Simulation summary

Calculations on tetragonal AgCo$_{4}$Cu$_{3}$ (I4/mmm, No. 139) with SevenNet-l3i5 (machine-learned potential) yield a bulk modulus K of 179 GPa.
With PET-OMat-S (machine-learned potential), we obtain for trigonal Al$_{3}$GaIn$_{2}$Sb$_{6}$ (P3m1, No. 156) a bulk modulus K of 44 GPa.
Calculations on Co3Pt2Si10 (I4/mmm) with PET-OMat-S (machine-learned potential) yield a bulk modulus K of 145 GPa.
Calculations on trigonal AlGa$_{3}$In$_{2}$P$_{6}$ (P3m1, No. 156) with GFN1-xTB (tight binding) yield a bulk modulus K of 71 GPa.
With PET-OMat-S (machine-learned potential), we obtain for rhombohedral Al$_{3}$As$_{3}$V$_{2}$ (R32, No. 155) a bulk modulus K of 88 GPa.
With MACE-MPA-0 (machine-learned potential), we obtain for monoclinic CaGe$_{4}$HfRu$_{4}$ (C2/m, No. 12) a bulk modulus K of 123 GPa.
With CHGNet 0.3.0 (machine-learned potential), we obtain for cuprite Cu$_{2}$O a bulk modulus K of 141 GPa. In experiments on it, the bulk modulus is 112 GPa (cuprite, simple cubic, quoted earlier experiment).
With LDA, we obtain for fcc Ir (Fm-3m) a bulk modulus K of 408 GPa. Experimentally, it has a bulk modulus of 357 GPa.